crystal  symmetry  system  measured  method  computed lowest direct bandgap [eV]
Cd4ZnS3Se2  Imm2  (100) surface, 8.2 Å film  -  LDA  1.610
ZrSSe  P3m1  two-dimensional (2D) nanosheet, 1 ML  -  HSE06  2.044
GeSiO4  Cmmm  (010) face, d_slab = 15.3 Å  -  HSE06@PBE  4.208
AlInN2  R3m  (11-20) face, d_slab = 8.3 Å  Al0.5In0.5N (alloy, wurtzite, P63mc): optical gap 2.56 eV (film, sputtered on sapphire, degenerate n-type 10^20-10^21 cm-3, Burstein-Moss shifted)  PBEsol  0.860
rock-salt ScN  Fm-3m  (110) face, d_slab = 16.0 Å  bulk ScN (rock-salt, Fm-3m): smallest direct gap 2.1 eV  HSE06  1.461
MoSTe  P6_3mc  two-dimensional (2D) nanosheet, 1 ML  -  HSE06@PBE  2.099
MgCdTe2  P3m1  -  -  r2SCAN  1.845
GaAlO3  R-3  -  GaAlO3 (alloy, R-3c): band gap 6.45 eV (film, XPS energy-loss onset)  PW91  4.171
InTe  P6_3/mmc  two-dimensional (2D) nanosheet, 1 ML  InTe (P63/mmc): band gap 2.1 eV (film, 1 layer, scanning tunnelling spectroscopy)  LDA  1.469
KScO2  R-3m  (11-20) surface, 8.0 Å film  -  HSE06  3.520
beta-GaS  P63/mmc  -  smallest direct gap 3.05 eV (hexagonal)  HSE06@PBE  2.448
LiAgCl2  R-3m  (11-20) surface, 7.4 Å film  -  PBE0@PBE  4.958
zinc-blende AlP  -  (110) face, d_slab = 9.6 Å  bulk AlP (F-43m): smallest direct gap 3.56 eV (300 K)  PBE  1.292
WS3  P4/ncc  -  -  r²SCAN+D3(BJ)  1.077
Sc2O3  P-3m1  -  Sc2O3 (cubic, Ia-3): band gap 6.0 eV  RPBE  3.879
antifluorite Mg2Ge  Fm-3m  (111) face, d_slab = 7.4 Å  bulk Mg2Ge (antifluorite, Fm-3m): smallest direct gap 1.64 eV (E0 transition at k = 0, tentative assignment, electroreflectance)  HSE06@PBE  1.231
anatase-type SnO2  I41/amd  (110) surface, 5.7 Å film  bulk SnO2 (P42/mnm): band gap 3.6 eV (300 K, optical)  HSE06@PBE  3.633
hexagonal CdS  -  (10-10) face, d_slab = 3.6 Å  bulk CdS (P63mc): band gap 2.4 eV (bulk)  PBE  2.023
AlNaAsI  Fmmm  (110) face, d_slab = 14.7 Å  -  HSE06@PBE  1.331
MoWS2Se2  Pm  two-dimensional (2D) nanosheet, 1 ML  MoWS2Se2 (alloy, P63/mmc): optical gap 1.74 eV (nanostructure, UV-Vis absorbance)  HSE06@PBE  2.201
Bi2S3  R-3m  -  Bi2S3 (Pnma): smallest direct gap 1.7 eV (electrodeposited film)  LDA  0.576
Zn2CaSb2  P-3m1  (10-11) face, d_slab = 13.8 Å  bulk Zn2CaSb2 (P-3m1): band gap 0.26 eV (polycrystal, thermal gap from the Seebeck maximum)  r2SCAN  0.774
ZnSnSi2O6  C2/c  (001) face, d_slab = 5.1 Å  -  r2SCAN  4.530
M'-type TaYO4  -  -  TaYO4 (C2/c): band gap 5.0 eV (transmittance)  HSE06@PBE  6.385
Al2NP  P3m1  (11-20) face, d_slab = 5.2 Å  -  PBE+D3  1.628
Ag2CO3  P2_1/m  -  -  HSE06@PBE  2.627
MgZn2SeTe2  Imm2  (010) surface, 4.3 Å film  -  PBEsol  1.772
Al2SeS  P-3m1  sheet, 2 layers  -  RPBE+D3  2.606
BiSbSe2Te  R3m  -  BiSbSe2Te (tetradymite solid solution, R-3m): band gap 0.3 eV (77 K, scanning tunneling spectroscopy)  HSE06  0.686
PbZnPF  P4/nmm  (100) surface, 4.0 Å film  -  PBEsol  1.447
monoclinic ZrO2  P2_1/c  (010) face, d_slab = 7.9 Å  bulk ZrO2 (monoclinic, P21/c): smallest direct gap 5.3 eV (electron energy loss spectroscopy)  HSE06@PBE  3.578
ZnCdSe2  Cm  (010) face, d_slab = 4.1 Å  bulk ZnCdSe2 (alloy, F-43m): band gap 2.1 eV (experimental value quoted from Adachi's 2009 compilation)  HSE06  3.363